Compound	Space group	System	Theory	Remark	Calculated smallest direct gap [eV]	experiment
ZrGeO4 (zirconium germanate)	No. 115	at 6 GPa	GGA-PBE	-	1.239	-
monoclinic gallium oxide	-	-	DFT-LDA	-	2.213	smallest direct gap 4.9 eV (β, ARPES)
SnHfS2Se2	-	ultrathin sheet	HSE	doubtful: the gap is so narrow that the bands may be crossed or inverted	1.085	-
InGaAl2P4	No. 156	+1.5% biaxial strain in the (0001) plane	GGA-PBEsol	-	0.912	-
ZrPtS4	No. 10	-1.5% uniaxial strain along [010]	GW (G0W0@PBE)	-	1.286	-
Sn2BiPCl2	-	ultrathin sheet	HSE06@PBE	-	1.003	-
Ga4PAs3	Pm	at 1 GPa	PBE+D3	-	0.961	Ga4PAs3 (alloy, F-43m): band gap 1.72 eV (film, photoluminescence)
tetragonal rutile tin dioxide	-	+1% biaxial strain in the (001) plane	HSE06@PBE	-	2.898	unstrained SnO2 (P42/mnm): band gap 3.6 eV (bulk)
Sc2AlN3	No. 164	-	GGA-PBE	-	1.845	-
InAl2N3	No. 71	on the lattice of GaAl2N3	HSE06@PBE	-	4.661	-
In2PAs	No. 115	-	HSE	-	0.960	-
Ca3SnI8	P3m1	-	HSE06@PBE	-	2.851	-
TiO2 (titanium dioxide)	No. 225	on the lattice of ZrO2	r²SCAN	-	1.849	unstrained TiO2 (anatase, I41/amd): smallest direct gap 3.5 eV
SrPbAsI	No. 25	at 0.5 GPa	HSE	-	1.632	-
wurtzite BeSe	P63mc	+1.5% biaxial strain in the (0001) plane	GW (G0W0@PBE)	-	5.136	unstrained BeSe (zincblende, F-43m): smallest direct gap 5.5 eV (direct gap at zone centre)
BaSrTi2O6 (BST50)	No. 123	-	GW (G0W0@PBE)	-	3.341	BaSrTi2O6 (alloy, Pm-3m): smallest direct gap 3.96 eV (film, optical transmittance)